With MACE-MPA-0 (machine-learned potential), we obtain for Mg1 Rh1 Sc1 Zn1 [F-43m, No. 216] a cell volume per atom of 17 Å³/atom.
With r²SCAN, we obtain for Fe1 Ni4 Pd1 [C2/m, No. 12] a cell volume per atom of 12 Å³/atom.
Calculations on La4SbTe3 [C2/m] with PET-MAD-S 1.6 (machine-learned potential) yield a cell volume per atom of 34 Å³/atom.
With PBEsol, we obtain for Al1 Ru2 Sc3 [P4/mmm, No. 123] a cell volume per atom of 17 Å³/atom.
With r²SCAN+D3(BJ), we obtain for Hf3PtS4Te4 [P2/m] a cell volume per atom of 27 Å³/atom.
Calculations on In4 Rh1 Sc5 [P4/mmm, No. 123] with r²SCAN yield a cell volume per atom of 21 Å³/atom.
With r²SCAN, we obtain for Ag1 Al6 Ni1 Pt2 [P3m1, No. 156] a cell volume per atom of 16 Å³/atom.
With PBEsol, we obtain for Co4 Fe1 Ni3 [P-6m2, No. 187] a cell volume per atom of 10 Å³/atom.
With PET-OMat-S (machine-learned potential), we obtain for Co2 Fe2 Ge1 Si1 [Pmn21, No. 31] a cell volume per atom of 11 Å³/atom.
Calculations on Rb2HfCl6 [R-3] with PET-OMat-S (machine-learned potential) yield a cell volume per atom of 31 Å³/atom.
Calculations on B1 GaAs with GFN1-xTB (tight binding) yield a cell volume per atom of 20 Å³/atom. In experiments on GaAs (F-43m), the volume is 22.59 Å³/atom (diffraction).
With HSE06+D3, we obtain for Bi2 F12 Mg1 [P-1, No. 2] a cell volume per atom of 14 Å³/atom.
Calculations on As2 S1 Se2 [C2/m, No. 12] with PET-OMat-S+D3(BJ) (machine-learned potential) yield a cell volume per atom of 22 Å³/atom.
With PBEsol, we obtain for Ge3 Ti4 W1 [I4/mcm, No. 140] a cell volume per atom of 15 Å³/atom.
Calculations on Ni5 Pt2 [C2/m, No. 12] with MEAM (force field) yield a cell volume per atom of 12 Å³/atom.
Calculations on As12 Ru4 Y1 [Im-3, No. 204] with r²SCAN yield a cell volume per atom of 18 Å³/atom.